First-principles data

Sn4Se7S (R3m) / DFT (PBE) / energy of mixing from SnS2 and SnSe2 in the Fd-3m structure 2.340 meV/atom
AuCuSn2 (Imm2), (010) surface, 15.7 Å film / r2SCAN meta-GGA / density of states within about 0.2 eV of the Fermi level 0.419 states/eV per atom
InGaTe2 (P6_3mc), free-standing 2D crystal, 2-layer slab / PBE+D3(BJ) (remark: doubtful) / electron affinity 4.06 eV
MgZnHf4N6I2 (I4/mmm) / DFT (PBEsol) (remark: doubtful) / density of states within about 0.4 eV of the Fermi level 0.205 states/eV per atom
In2S2Se(100) surface (C2), 9.9 Å slab / rVV10 / computed band gap 0.84 eV
In2GaSe3 (P1) / r2SCAN+D3(BJ) / lattice constant a 6.809 Å / lattice constant b 6.811 Å / lattice constant c 8.616 Å
AlVC2 (P3m1), substitutional Mo on the vanadium site (Mo_{V}) (4-fold site), substituted fraction x = 1/8 / DFT (PBEsol) / lattice constant a 3.406 Å / lattice constant c 8.391 Å / mean distance from the doped site to its 4 nearest neighbours 2.030 Å / change in volume per atom 0.821 %
Ti2CN (R-3m), neutral C monovacancy (V_{C}), 28-atom simulation cell / DFT (PBE) / density of states within about 0.4 eV of the Fermi level 0.330 states/eV per atom
LiBGeO4(100) surface (I-4), 4.6 Å slab / DFT-LDA / electron affinity 3.54 eV
Al2InN3 (Cmc2_1) / r2SCAN meta-GGA / shear modulus (Hill average) 103.7 GPa / Young's modulus (Hill average) 262.3 GPa / energy of mixing from InN and AlN in the P63mc structure 7.244 meV/atom / Poisson's ratio (Hill average) 0.265 / Vickers hardness (empirical estimate) 15.65 GPa / longitudinal speed of sound in a polycrystal 8.121 km/s
Na2MgPb (P6_3/mmc) / WC / computed band gap 0.00 eV [observed: band gap 0 eV (metallic, no gap)]
Ge (P4_32_12), neutral vacancy (V_{Ge}) (site 1 of 2), 24-atom simulation cell / HSE06 hybrid DFT / computed gap between filled and empty levels 0.000 eV
GeSb2SeTe3 (R3m), sheet, 1 layer / WC (remark: doubtful: the k-points may have missed a band edge, or a crossing of bands) / computed band gap 0.71 eV
CaB6 (Pm-3m) / MS2 (remark: doubtful: it includes the strain energy of another functional's geometry) / formation energy -0.41 eV/atom [observed: formation enthalpy -28.6 kcal/mol (298 K)]
BaHgO2 (R-3m), neutral Hg on the Ba site (Hg_{Ba}), 28-atom simulation cell / DFT (PBEsol) / computed widest gap near the Fermi level 1.748 eV / computed gap between filled and empty levels 1.748 eV
TaPtAl2(010) surface (Pmc2_1), 5.7 Å slab / r2SCAN meta-GGA / work function 3.96 eV